Calculated properties

LDA run on trigonal Sn2SiS2Se4 in P3m1, at 3 GPa finished: V/N = 20.8 A^3/atom
HSE06 run on orthorhombic Mg3CdO4 in Cmmm, at 5 GPa finished: computed band gap Eg = 4.00 eV
r²SCAN+D3(BJ) run on triclinic In2Br5Cl in P1 finished: highest Γ-point phonon frequency of the simulation cell = 249.4 1/cm, mixing energy relative to InCl3 and InBr3 in the C2/m structure = 1.534 meV atom⁻¹
HSE12s run on YMo2Al4 in I4/mmm finished: computed band gap Eg = 0.00 eV
PBEsol+DMFT run on orthorhombic SrCuO2, +1.2% shear, axes [010] and [001] finished: maximum PM-phase persistent d-shell moment = 0.794 μ_B, largest instantaneous d-electron local moment = 0.922 μ_B
EAM (force field) run on orthorhombic Co4CuAgAl2 in Cmmm, under biaxial strain of +1.5% in the (001) plane finished: V/N = 13.7 A^3/atom
r²SCAN run on tetragonal BaSr2MgAg2 in I4mm finished: V/N = 33.5 A^3/atom
PET-OMat-S (machine-learned potential) run on rhombohedral BaBiO3, ε_[0001] = -1.6%, uniaxial finished: V/N = 17.1 A^3/atom [experimental value: unstrained BaBiO3 (R-3): volume = 16.58 Å³/atom (diffraction)]
PET-OMat-S (machine-learned potential) run on tetragonal CuGa3Bi2Se2 in P-4m2 finished: lowest zone-center optical phonon frequency (negative if imaginary) = 26.30 1/cm
LDA run on AuSnBi in F-43m finished: average Fermi velocity = 7.725 10⁵ m/s
PBEsol run on rhombohedral LuSbO3 in R3m finished: ΔEf = -2.42 eV per atom
evGW@r²SCAN run on PbSi4O9 in C2 finished: computed band gap Eg = 5.84 eV
r²SCAN run on tetragonal Sc2InAlN4 in P4mm finished: V/N = 11.1 A^3/atom
PBEsol run on orthorhombic Sr2AgGa in Amm2 finished: ΔEf = -0.31 eV per atom
PBEsol run on rhombohedral InGaAl2O6 in R3m finished: ΔEf = -2.32 eV per atom
PBEsol run on cubic CaLaAgCu in F-43m finished: V/N = 23.8 A^3/atom
SevenNet-l3i5 (machine-learned potential) run on VZrCN in R-3m finished: V/N = 10.7 A^3/atom
HSE06 run on cubic NbIr3 in Pm-3m, under biaxial strain of +1.5% in the (001) plane (remark: without LO-TO splitting) finished: ω_max(Γ) = 178 1/cm
AM05 run on Ru5Ni in P-6m2, +3.6% uniaxial strain along [1-100] finished: density of electronic states g(E) within roughly 0.2 eV on either side of the Fermi level = 0.957 states/eV per atom, energy relative to the unstrained structure = 22.68 meV atom⁻¹, uniaxial stress (+ tensile, − compressive) = 15.56 GPa
r²SCAN run on α-Ti in P63/mmc, -1.2% biaxial strain in the (10-10) plane finished: V/N = 17.1 A^3/atom [experimental value: unstrained Ti (P63/mmc): volume = 17.64 Å³/atom (diffraction)]
PBEsol run on orthorhombic Ga6AlAsSb6 in Imm2, ε_[100] = -1%, uniaxial finished: energy relative to the unstrained structure = 0.754 meV atom⁻¹, uniaxial stress (+ tensile, − compressive) = -0.877 GPa
HSE06 run on tetragonal Ba2CaSbBr2Cl in P4/mmm finished: ΔEf = -1.99 eV per atom
r²SCAN run on orthorhombic In3NbO4 in Imm2 finished: ΔEf = -1.69 eV per atom
PBEsol0 run on NaCuHgSnSSe3 in P1 finished: computed band gap Eg = 1.51 eV